First-principles data

| compound | space group | case | method | remark | result | experiment |
|---|---|---|---|---|---|---|
| SnAuNiPd | I-4m2 | - | GGA-PBEsol | - | ρ 12.92 g/cm³; average nearest-neighbor distance ⟨d_NN⟩ 2.739 Å; unit cell dimension a 4.174 Å; c 7.097 Å; ⟨d⟩ from the Au site to its 12 NNs 2.810 Å | - |
| Sn2AlGaCo4 | Pmmm | - | LDA | - | density of electronic states g(E) within roughly 0.4 eV on either side of the Fermi level 0.575 states/eV per atom; spin polarization P close to the Fermi level -6.44 %; largest local magnetic moment (spin contribution) 0.668 μB | - |
| PtPdCs4H4 | Cmmm | - | GGA-PBEsol | doubtful | mean high-frequency relative permittivity 5.261; direction-averaged n(0) 2.294 | - |
| PbSn3Se2S2 | Cmmm | - | LDA | - | computed band gap 0.00 eV | - |
| Zn6Te5S | Cm | +1% biaxial strain in the (001) plane | PET-MAD-S 1.6+D3(BJ) (machine-learned potential) | - | softest optical mode frequency at q = 0 (negative if unstable) 40.47 1/cm | - |
| GaNi6As | P4/mmm | - | r²SCAN | - | ρ 9.308 g/cm³; average nearest-neighbor distance ⟨d_NN⟩ 2.497 Å; unit cell dimension a 3.534 Å; c 7.097 Å; ⟨d⟩ from the Ga site to its 12 NNs 2.508 Å | - |
| YCl | C2/m | - | r2SCAN+D3(BJ) | - | density of electronic states g(E) within roughly 0.4 eV on either side of the Fermi level 1.110 states/eV per atom | - |
| Al2WTa | Pm | - | HSE | - | cell volume per atom 15.8 Å3/atom | - |
| GaN | P63/mmc | - | GGA-PBEsol | - | E_form -0.04 eV atom⁻¹ | GaN (P63mc): formation enthalpy = -130 kJ/mol (a quantity whose measured values have been debated) |
| Pd2YAs2 | P-3m1 | - | GGA-PBEsol | without LO-TO splitting | ω_max(Γ) 219 1/cm | - |
| ordered CdS0.625Te0.375 | P3m1 | - | LDA | - | computed band gap 0.00 eV | - |
| Sr6Te3S2Se | C2 | - | r2SCAN+D3(BJ)-ATM | - | cell volume per atom 32.6 Å3/atom | - |